orthorhombic BaTiO$_{3}$ [#20], magnesium-for-barium substitution (site 1 of 2), 1-in-6 replacement
functional: HSE06
calculated widest DOS gap near the Fermi level E$_{F}$: 4.106 eV
calculated occupied-unoccupied gap: 4.106 eV
experiment: undoped BaTiO3 (P4mm): band gap 3.23 eV

cubic KTaO$_{3}$, sulfur-for-oxygen substitution, 1-in-24 replacement
functional: evGW@r2SCAN
calculated widest DOS gap near the Fermi level E$_{F}$: 3.522 eV
calculated occupied-unoccupied gap: 3.522 eV
experiment: undoped KTaO3 (perovskite, Pm-3m): band gap 3.5 eV

GaSF, iodine-for-sulfur substitution in a sheet, 1-in-12 replacement
functional: HSE06
calculated widest DOS gap near the Fermi level E$_{F}$: 4.041 eV
maximum local spin moment: 0.023 μ_B

scheelite-type BaMoO$_{4}$, cadmium-for-molybdenum substitution, 1-in-4 replacement
functional: B3LYP
calculated widest DOS gap near the Fermi level E$_{F}$: 2.978 eV
calculated occupied-unoccupied gap: 2.978 eV
total magnetic moment per cell: 4 μ_B
maximum local spin moment: 0.878 μ_B
experiment: BaMoO4 (I41/a): optical gap 4.43 eV (at an unstated temperature, by optical absorption, on a single crystal)

NaScBi2O6 [R3]
functional: revTPSS
calculated widest DOS gap near the Fermi level E$_{F}$: 2.000 eV
calculated occupied-unoccupied gap: 0.934 eV

wurtzite InAs [P63mc], Hf substituting for In, 1 in 18
functional: HSE06
calculated widest DOS gap near the Fermi level E$_{F}$: 0.648 eV
calculated occupied-unoccupied gap: 0.000 eV
experiment: InAs (wurtzite, P63mc): band gap 0.44 eV (nanostructure, 300 K, polarized photocurrent spectroscopy)

monoclinic InCrGaF$_{6}$ [#5], neutral fluorine vacancy (site 3 of 3), supercell of 27 atoms
functional: r2SCAN
calculated widest DOS gap near the Fermi level E$_{F}$: 1.027 eV
calculated occupied-unoccupied gap: 1.027 eV

MgGeP2 [I-42d], Ir substituting for Mg, 1 in 10
functional: LDA
calculated widest DOS gap near the Fermi level E$_{F}$: 0.432 eV
calculated occupied-unoccupied gap: 0.000 eV
experiment: undoped MgGeP2 (sphalerite, F-43m): band gap 2.0 eV

chalcopyrite ZnSiP2 [I-42d], Sn substituting for Si, 10% Sn
functional: evGW@r2SCAN
calculated widest DOS gap near the Fermi level E$_{F}$: 2.080 eV
calculated occupied-unoccupied gap: 2.080 eV
experiment: undoped ZnSiP2 (chalcopyrite, I-42d): band gap 2.07 eV (pseudodirect)

rhombohedral Cd$_{4}$Zn$_{3}$S$_{4}$Se$_{3}$ [#160]
functional: HSE06
calculated widest DOS gap near the Fermi level E$_{F}$: 1.736 eV
calculated occupied-unoccupied gap: 1.736 eV

monoclinic Sc$_{4}$InAl$_{2}$N$_{7}$ [#8], neutral scandium vacancy (site 2 of 4), supercell of 42 atoms
functional: r2SCAN
calculated widest DOS gap near the Fermi level E$_{F}$: 1.704 eV
calculated occupied-unoccupied gap: 0.000 eV

rhombohedral Mo$_{3}$S$_{4}$ [#148], selenium-for-sulfur substitution (3-fold site), 1-in-16 replacement
functional: HSE06
calculated widest DOS gap near the Fermi level E$_{F}$: 0.611 eV
calculated occupied-unoccupied gap: 0.000 eV
experiment: undoped Mo3S4 (Mo6PbS8 type, R-3): band gap 0 eV (a metal, no gap)

monoclinic SnSb$_{4}$Se$_{7}$ [#11], neutral helium interstitial defect, supercell of 48 atoms
functional: rVV10
calculated widest DOS gap near the Fermi level E$_{F}$: 0.351 eV
calculated occupied-unoccupied gap: 0.351 eV

monoclinic ordered MoSSe$_{0.25}$Te$_{0.75}$ [#8]
functional: r2SCAN+D3(BJ)
calculated widest DOS gap near the Fermi level E$_{F}$: 0.597 eV
calculated occupied-unoccupied gap: 0.597 eV

chalcopyrite MgSnSb$_{2}$
functional: HSE06
calculated widest DOS gap near the Fermi level E$_{F}$: 1.049 eV
calculated occupied-unoccupied gap: 1.049 eV

Mg2Ac4Ni2O11N [Pm], far pair
functional: HSE06
calculated widest DOS gap near the Fermi level E$_{F}$: 1.551 eV
calculated occupied-unoccupied gap: 1.551 eV
total magnetic moment per cell: 2 μ_B
maximum local spin moment: 0.684 μ_B